Simulation summary

L21 NbRu2Al
functional: LDA
remark: without LO-TO splitting
highest zone-center phonon: 310 cm-1

ZrInGa2 (I-4m2, tetragonal)
functional: MACE-MPA-0 (machine-learned potential)
remark: without LO-TO splitting
highest zone-center phonon: 209 cm-1

WGe2 (I4/mmm, tetragonal), +1% strain along [110], no Poisson relaxation
functional: HSE06
remark: without LO-TO splitting
highest zone-center phonon: 282 cm-1

P (P2/m, monoclinic), +1% strain along [010], no Poisson relaxation
functional: r2SCAN+D3(BJ)
remark: without LO-TO splitting
highest zone-center phonon: 472 cm-1
measured: unstrained P (orthorhombic A17 black phosphorus, Cmce): highest zone-centre phonon = 467 cm⁻¹ (Raman)